* LaAcI5 in #11: r²SCAN+rVV10 V/N 42 A^3/atom
* Y8Ru3Au2 in #65: DFT (r2SCAN) V/N 25 A^3/atom
* Sr2Zn3Ga2 in #12: DFT (r2SCAN) V/N 24 A^3/atom
* CuScTe2 in P2/m: r²SCAN+rVV10 V/N 25 A^3/atom
* MgPu2Cl6 in #12: r²SCAN+rVV10 V/N 26 A^3/atom
* TlPbMnCl5 in #15: r²SCAN+U+rVV10 V/N 31 A^3/atom
* In2Ti3Se6 in P-1: DFT (r2SCAN) V/N 24 A^3/atom
* HgCdPCl2 in #12: r²SCAN+rVV10 V/N 23 A^3/atom
* CsAgSe in #63: r²SCAN+rVV10 V/N 39 A^3/atom
* Na5IrO6 in #12: DFT (r2SCAN) V/N 12 A^3/atom
* CH6N2 in #14: r²SCAN+rVV10 V/N 7 A^3/atom [lab value: volume = 8.02 Å³/atom (diffraction)]
* Tl8HgS4 in #166: r²SCAN+rVV10 V/N 32 A^3/atom
* Mg3Al in I4/mmm: DFT (r2SCAN) V/N 21 A^3/atom
* Zr5AuSb3 in #193: DFT (r2SCAN) V/N 22 A^3/atom
* SrMgSn in #194: DFT (r2SCAN) V/N 31 A^3/atom [lab value: SrMgSn (Pnma): volume = 29.35 Å³/atom (diffraction)]
* TaFeIr2 in P4/mmm: DFT (r2SCAN) V/N 14 A^3/atom